Calculated properties

With r²SCAN, we obtain for a B substitutional on Si (site 3 of 4) in triclinic SiO2 (space group P1) (substituted fraction x = 1/16) a total spin magnetic moment of the cell of 1 μ_B and a largest local magnetic moment (spin contribution) of 0.322 μ_B.
With GGA-PBE, we obtain for trigonal NbVN2(11-20) (space group P3m1) (9.2 Å thick film) a density of states within about 0.2 eV of the Fermi energy of 0.714 states/eV per atom.
Calculations on orthorhombic Co6Fe4NiPt (space group Fmm2) with PW91 yield a density of states within about 0.4 eV of the Fermi energy of 1.053 states/eV per atom, a near-EF spin polarization of -55.52 % and a largest local magnetic moment (spin contribution) of 2.628 μ_B.
Calculations on vacancy-ordered double perovskite Cs2TeBr6 with r²SCAN (remark: doubtful: it includes the strain energy of another functional's geometry) yield a formation enthalpy of -1.38 eV/atom.
With r²SCAN, we obtain for rhombohedral SnHfGe2(11-20) (space group R3m) (17.4 Å thick film) (remark: doubtful: the cells may differ in a second way, such as a distortion that only some of them made, so their differences needn't come from the stated change) a computed E_gap of 0.00 eV.
With GGA-PBEsol, we obtain for ReMoO6 (space group P4/mmm) an atomic volume of 13.4 Å³ per atom.
With GGA-PBE, we obtain for trigonal CoNiAs2 (space group P-3m1) an atomic volume of 14.2 Å³ per atom.
Calculations on a C substitutional on N in trigonal Al2NP (space group P3m1) (substituted fraction x = 1/9) with MACE-MPA-0 (machine-learned potential) yield an energy of substitution of 2.30 eV.
Calculations on tetragonal MoB(1 1 0) (space group I41/amd) (6.6 Å thick film) with GGA-PBE yield a computed E_gap of 0.00 eV. Measurements on bulk MoB (α, I41/amd) find a band gap of 0 eV (metallic, no gap).
Calculations on a sheet of WS2 with r²SCAN yield an E_vac − E_VBM of 5.88 eV.
Calculations on monoclinic Li3Zn2SbO6 (space group C2/m) with GGA-PBE yield an atomic volume of 10.0 Å³ per atom.
Calculations on orthorhombic Ta4Nb4C7P (space group Imm2) with GGA-PBEsol yield a density of states within about 0.4 eV of the Fermi energy of 0.673 states/eV per atom and a mixing energy relative to TaNbP2 and TaNbC2 in the Pmm2 structure of 75.60 meV atom⁻¹.
With WC, we obtain for the (110) surface of zinc-blende GaP (space group F-43m) (21.1 Å film) an E_vac − E_VBM of 5.32 eV. Experimentally, it has an ionisation energy of 5.98 eV (single crystal, (110) face, 1x1 surface).
With rev-vdW-DF2, we obtain for a sheet of CdCl2-type NiCl2 (space group R-3m) (1 layer) an E_vac − E_VBM of 6.65 eV.
Calculations on a Ta substitutional on Sn in tetragonal BaPbSn2O6 (space group I-42m) (substituted fraction x = 1/6) with PET-OMat-S (machine-learned potential) yield an energy of substitution of -4.55 eV.
Calculations on a thin film exposing the (10-10) face of NiCu2Al3 (slab thickness ca. 7 Å, Miller indices {211} in the underlying cubic lattice, Co substitution at the outermost Al positions) with GGA-PBE yield a magnetization M of 0.19 μ_B/atom.
With PBEsol+D3(BJ), we obtain for an isolated sheet of rhombohedral InSe (space group R3m) (2-layer stack) a conduction band minimum below the vacuum level of 4.44 eV. Experiment gives InSe (layered, R3m) an electron affinity of 4.45 eV (few layers).
Calculations on an isolated sheet of monoclinic ordered In0.5Ga0.5S0.25Se0.75 (space group Cm) (1-layer-thick film) with HSE06@PBE (remark: doubtful) yield a conduction band minimum below the vacuum level of 4.10 eV.
Calculations on the (11-20) surface of InScN2 (space group P3m1) (7.1 Å film) with PET-OMAD-S (machine-learned potential) yield a surface energy of 1.51 J m⁻².
Calculations on tetragonal Cr3MnGaAl (space group P4mm) with PET-OMat-S (machine-learned potential) yield a K0 of 153 GPa.
Calculations on B4 MgSe(10-10) (18.3 Å thick film) with RPBE+D3 yield a computed E_gap of 2.69 eV. In the lab, bulk MgSe (zinc blende, F-43m) shows a band gap of 4.05 eV (300 K).
With AM05, we obtain for a Bi substitutional on Si (site 2 of 2) in tetragonal ordered Hf0.5Zr0.5SiO4 (space group I-4m2) (substituted fraction x = 1/6) a computed widest DOS gap near the Fermi level EF of 2.752 eV and a computed electronic gap between occupied and empty levels of 0.422 eV.
With rev-vdW-DF2, we obtain for an isolated sheet of rhombohedral GeSb2Se4 (space group R3m) (1-layer-thick film) (remark: doubtful) a conduction band minimum below the vacuum level of 4.97 eV.
With PBE+D3(BJ), we obtain for a Te substitutional on I (next to 2 Cd) in tetragonal ordered Cd0.5Hg0.5I2 (space group P-4m2) (25% Te-doped) a lattice parameter along the a axis of 4.156 angstrom, a c lattice constant of 13.18 angstrom, a ⟨d⟩ from the doped site to its 2 NNs of 2.820 angstrom and a ΔV/V (per-atom volumes) of -5.834 %.
With GGA-PBE, we obtain for orthorhombic Ba2SnPbHf4O12 (space group Pmm2) (remark: doubtful) a hole effective mass mh* harmonically averaged over directions of 2.381 m₀.
With LDA, we obtain for tetragonal NaMnAs (space group P4/nmm) a largest local magnetic moment (spin contribution) of 3.743 μ_B. In experiments on NaMnAs (P4/nmm), the ordered moment is 4 μB (tetragonal Cu2Sb-type, powder, for Mn, neutron diffraction).
Calculations on chalcostibite CuSbS2(1 0 0) (space group Pnma) (15.0 Å thick film) with r²SCAN yield a conduction band minimum below the vacuum level of 4.81 eV. In the lab, CuSbS2 (Pnma) shows an electron affinity of 3.43 eV (XPS).
With PBE+D3(BJ), we obtain for an I substitutional on Te in hexagonal NaAuTe (space group P63/mmc) (substituted fraction x = 1/8) (remark: doubtful: it includes the strain energy of another functional's geometry) an energy of substitution of 0.00 eV.
With GGA-PBE, we obtain for neutral interstitial O in monoclinic ScCu2InO4 (space group P2/m) (32-atom host supercell) a total spin magnetic moment of the cell of 2 μ_B and a largest local magnetic moment (spin contribution) of 0.409 μ_B.
With PET-MAD-S 1.6 (machine-learned potential), we obtain for a neutral Ge vacancy defect (site 6 of 7) in trigonal ordered Ge0.875Si0.125 (space group P3m1) (Ge-rich case, periodic cell with 32 atoms) a ΔEf of 2.49 eV.
With GGA-PBEsol, we obtain for tetragonal Mn2CdSi(1 1 0) (space group P4/mmm) (3.9 Å thick film) a magnetization M of 1.58 μ_B/atom.
Calculations on a neutral O vacancy defect (site 2 of 3) in orthorhombic ordered Ge0.25Si0.75O2 (space group Cmmm) (24-atom host supercell) with r²SCAN yield an average outward movement of the atoms coordinating the defect site of -0.062 angstrom and a maximum change in position of a host atom of 0.401 angstrom.